DFT results

DFT-r2SCAN gives Mn2Cr3FeO8 (space group R-3m) a largest spin moment on one atom of 4.390 μB.
DFT-r2SCAN gives NiSb$_{2}$VO$_{6}$ (space group P2$_{1}$/c, monoclinic) a largest spin moment on one atom of 1.670 μB.
DFT (LDA) gives an ultrathin sheet of CrPSe$_{4}$ (both in-plane lattice constants changed by +1.5%) a largest spin moment on one atom of 3.162 μB.
WC predicts that KBa3Ru2O9 (space group P63/mmc) has a largest spin moment on one atom of 1.452 μB.
DFT-r2SCAN gives Fe$_{2}$Co$_{2}$Pd (space group R3m, rhombohedral) a largest spin moment on one atom of 3.047 μB.
DFT (LDA) gives KCrSe$_{2}$ (space group R-3m, rhombohedral) ((0001) in-plane biaxial strain of +1.5%) a largest spin moment on one atom of 2.939 μB.
DFT-PBE predicts that Ni2OS (space group R-3m) has a largest spin moment on one atom of 0.847 μB.
DFT-PBE predicts that Li$_{2}$MnMo$_{3}$O$_{8}$ (space group P6$_{3}$mc, hexagonal) has a largest spin moment on one atom of 4.347 μB.
LAK gives GdCuInO4 (space group I4mm) (at 6 GPa) a largest spin moment on one atom of 6.696 μB.
PBE+U gives BaMn$_{2}$O$_{4}$ (space group Cmcm, orthorhombic) a largest spin moment on one atom of 3.960 μB.
DFT-PBEsol gives Sr2TiMnO6 (space group P4/mmm) (+2% uniaxial strain along [100], other dimensions held) (remark: not the ground state) a largest spin moment on one atom of 2.736 μB, an energy relative to the unstrained cell of 4.486 meV/atom and a uniaxial stress, positive in tension of 5.941 GPa.
DFT-r2SCAN gives Li2FeOF3 (space group P41) a largest spin moment on one atom of 4.080 μB.
HSE06@PBE predicts that K$_{2}$ReCl$_{3}$Br$_{3}$ (space group R3m, rhombohedral) has a largest spin moment on one atom of 2.204 μB.
DFT-PBEsol gives HfMoS4 (space group P-4m2) (on the lattice of HfZrS4) a largest spin moment on one atom of 1.531 μB.
PBE+U gives Sr$_{3}$FeCoO$_{6}$ (space group R-3c, rhombohedral) a largest spin moment on one atom of 4.220 μB.
r2SCAN+rVV10 gives Eu3GaO (space group Pm-3m) (+3% uniaxial strain along [111]) a largest spin moment on one atom of 6.537 μB.
PBE+U predicts that Na$_{3}$Gd$_{3}$ZnSb$_{4}$ (space group Cmc2$_{1}$, orthorhombic) has a largest spin moment on one atom of 7.010 μB.
SCAN predicts that MoOS (space group F-43m, cubic) has a largest spin moment on one atom of 1.777 μB.
PBE+D3(BJ) predicts that Mo3ReS8 (space group P-6m2) (+3% biaxial strain in the (0001) plane) has a largest spin moment on one atom of 0.342 μB, an energy relative to the unstrained cell of 18.27 meV/atom and a mean in-plane stress, positive in tension of 5.677 GPa.
DFT-HSE06 gives MnNb2O6 (space group P42/mnm) (on the lattice of MgNb2O6) a largest spin moment on one atom of 4.469 μB.
DFT-PBE gives cubic CsMnF$_{3}$ (remark: not the ground state) a largest spin moment on one atom of 4.452 μB. Experimentally, CsMnF3 (Pm-3m) has an ordered moment of 4.77 μB (for Mn, 10 K, neutron powder diffraction).
PBE+U gives Rb$_{2}$CoNiF$_{6}$ (space group P4/mmm, tetragonal) a largest spin moment on one atom of 2.810 μB.
DFT-PBE predicts that La$_{5}$Ni$_{6}$In$_{11}$ (space group Cmmm, orthorhombic) has a largest spin moment on one atom of 0.000 μB.
optB86b-vdW gives NbVO4 (space group Cmmm) (+2.25% biaxial strain in the (001) plane) (remark: not the ground state) a largest spin moment on one atom of 1.163 μB.